Benchmark for C6H10O6 (C2)

Volume. Calculations give 8.59 Å³/atom with r2SCAN+rVV10, 8.749 Å³/atom with HSE06+D3, 8.731 Å³/atom with rVV10 and 8.698 Å³/atom with r2SCAN+D3(BJ). In the lab it is 9.23 Å³/atom (296 K, diffraction).